ordered HgS0.6Se0.4 (space group R3m, no. 160) by DFT-PBEsol -> cell volume per atom 27 Å³/atom
GaInPSb (space group P3m1, no. 156), (0001)-plane biaxial strain: -1.6% by DFT-PBE -> cell volume per atom 28 Å³/atom
Si2TiV (space group Immm, no. 71) by DFT-PBEsol -> cell volume per atom 13 Å³/atom
ordered Zr0.5Ti0.5O2 (space group I-4m2, no. 119), (001)-plane biaxial strain: +3% by AM05 -> cell volume per atom 13 Å³/atom
SnSi4Ge5 (space group I-4) by rSCAN -> cell volume per atom 23 Å³/atom
AsP3Rh6Sc (space group P-6, no. 174) by MACE-MPA-0 (machine-learned potential) -> cell volume per atom 15 Å³/atom
BiIn3O6 (space group R3, no. 146) by DFT-PBE -> cell volume per atom 14 Å³/atom
PbTe2Zn (space group R-3m, no. 166) by DFT-PBE -> cell volume per atom 30 Å³/atom
ZrGeO4 (zirconium orthogermanate) (space group Pmn21, no. 31) by DFT-PBEsol -> cell volume per atom 11 Å³/atom; vs measured: ZrGeO4 (I41/a): volume = 10.41 Å³/atom (diffraction)
PbCdTe2 (space group P4/mmm), at 1.5 GPa by DFT-PBE -> cell volume per atom 31 Å³/atom
Ba5Fe2O10Sb (space group I4/mmm, no. 139) by PBE+U -> cell volume per atom 17 Å³/atom
SiO2 (space group Cc) by non-SCC DFTB (tight binding) -> cell volume per atom 14 Å³/atom; vs measured: volume = 14.74 Å³/atom (diffraction)